| compound | symmetry | system | experiment | theory | remark | result |
|---|---|---|---|---|---|---|
| K$_{5}$CuSb$_{2}$ | R-3m, No. 166 | - | - | PBEsol | - | E$_{form}$ -0.35 eV atom⁻¹ |
| MgZn2In2O6 | R3m | +2% biaxial strain in the (11-20) plane, other dimensions held | - | r2SCAN | without LO-TO splitting | highest optical phonon frequency at Γ 681 cm-1 |
| Hf$_{4}$ZnN$_{2}$S | P-6m2, No. 187 | - | - | r²SCAN+rVV10 | - | density of states within about 0.2 eV of the Fermi energy 0.286 states/eV per atom |
| ZnPbSn$_{2}$P$_{3}$Sb | P1, No. 1 | +1% biaxial strain in the (100) plane, other dimensions held | - | PET-OMAD-S (machine-learned potential) | without LO-TO splitting | highest optical phonon frequency at Γ 316 cm-1 |
| GaInNAs | Pmn2$_{1}$, No. 31 | - | - | LDA | - | volume per atom 18.2 Å³/atom |
| Mg$_{2}$Cd$_{2}$Hg$_{2}$TeS$_{5}$ | C2, No. 5 | -3% uniaxial strain along [010] | - | EV93 | - | theoretical minimum vertical band gap 1.358 eV |
| Sr3ZnO4 | I-42m | - | - | PBEsol | doubtful: the cell is unstable against strain in DFT | single-crystal elastic constant C11 202.8 GPa; single-crystal elastic constant C12 75.06 GPa; single-crystal elastic constant C13 51.36 GPa; single-crystal elastic constant C33 54.63 GPa; single-crystal elastic constant C44 11.16 GPa |
| rock-salt InSe | Fm-3m | - | - | PBEsol | - | volume per atom 24.4 Å³/atom |
| RbSnInBr$_{4}$Cl$_{2}$ | C2, No. 5 | - | - | PBEsol | - | CBM effective mass 0.92 mₑ |
| CdSiN2 | I-42d | at 6 GPa | - | M06-HF | - | theoretical minimum vertical band gap 10.52 eV |
| ordered Mg$_{0.5}$Hg$_{0.5}$S$_{0.75}$Se$_{0.25}$ | R3m, No. 160 | -1% biaxial strain in the (11-20) plane | - | HSE06 | - | theoretical E$_{g}$ 1.11 eV |
| Rh$_{5}$Cu | P4/mmm, No. 123 | at 16 GPa | - | HISS | - | volume per atom 12.5 Å³/atom |
| CaZn$_{2}$Cu$_{4}$ | I4/mmm, No. 139 | - | - | LDA | - | volume per atom 13.8 Å³/atom |
| BiO$_{2}$ (bismuth dioxide) | C2/c, No. 15 | +3% uniaxial strain along [001] | unstrained BiO2 (monoclinic, C2/c): optical gap = 2.0 eV (powder, UV-Vis diffuse reflectance) | HSE06 | - | theoretical E$_{g}$ 2.21 eV |
| BaCu2BP | I4mm | - | - | SevenNet-l3i5 (machine-learned potential) | - | single-crystal elastic constant C44 34.15 GPa; Poisson's ratio ν$_{H}$ in the Hill approximation 0.306; polycrystalline longitudinal sound velocity 4.233 km s⁻¹; polycrystalline shear wave velocity 2.237 km s⁻¹; Debye temperature Θ$_{D}$ from the average sound velocity 284.9 K |
| K$_{2}$Cd$_{2}$STe$_{2}$ | C2/m, No. 12 | - | - | PBEsol | - | E$_{form}$ -0.78 eV atom⁻¹ |
| HfV$_{2}$N | P4/nmm, No. 129 | - | - | r2SCAN | without LO-TO splitting | highest optical phonon frequency at Γ 527 cm-1 |
| ordered Sr$_{0.5}$Ca$_{0.5}$S$_{0.5}$Se$_{0.5}$ | R3m, No. 160 | - | - | HSE06+BSE | - | n(589 nm) with excitonic effects 2.468 |
| AuO | I41/a | - | - | r2SCAN | - | volume per atom 14.3 Å³/atom |
| Nb$_{3}$Ru$_{4}$Ag | I4/mmm, No. 139 | - | - | r2SCAN | - | density of states within about 0.2 eV of the Fermi energy 0.356 states/eV per atom |
| SrAg$_{2}$GaGe | Imm2, No. 44 | - | - | AM05 | - | density of states within about 0.2 eV of the Fermi energy 0.386 states/eV per atom |
| GaPS2Se2 | C2 | on the lattice of InPS2Se2 | - | DD-RSH-CAM | - | theoretical minimum vertical band gap 3.671 eV |
| NaSrP | R-3m, No. 166 | - | - | SOGGA | - | E$_{form}$ -0.68 eV atom⁻¹ |
| VRuCu$_{2}$ | P4/mmm, No. 123 | - | - | PBEsol | - | volume per atom 12.2 Å³/atom |
| Ti$_{2}$CuGe | P4/mmm, No. 123 | - | - | HSE06 | - | E$_{form}$ -0.38 eV atom⁻¹ |
| AlNbO$_{4}$ (aluminum niobate) | F-43m, No. 216 | - | - | PBEsol | - | B$_{0}$ 96 GPa |
| KAlSiO$_{4}$ | I-4, No. 82 | +2.4% biaxial strain in the (110) plane | unstrained KAlSiO4 (P63): volume = 14.35 Å³/atom (diffraction) | PBEsol | - | volume per atom 15.8 Å³/atom |
| CrSn$_{4}$ | Im-3m, No. 229 | - | - | HSE06 | without LO-TO splitting | highest optical phonon frequency at Γ 235 cm-1 |
| HfZr2GeC4 | P3m1 | - | - | r2SCAN | - | CBM effective mass 0.55 mₑ |
| LaZrGe | P4/nmm, No. 129 | - | - | HSE06 | - | volume per atom 26.0 Å³/atom |
| MgTe (magnesium telluride) | R-3m, No. 166 | -3% uniaxial strain along [11-20] | unstrained MgTe (F-43m): band gap = 3.67 eV (2 K) | MVS | - | theoretical E$_{g}$ 2.84 eV |
| NbWSSe$_{3}$ | P3m1, No. 156 | - | - | HSE06+D3(BJ) | without LO-TO splitting | highest optical phonon frequency at Γ 410 cm-1 |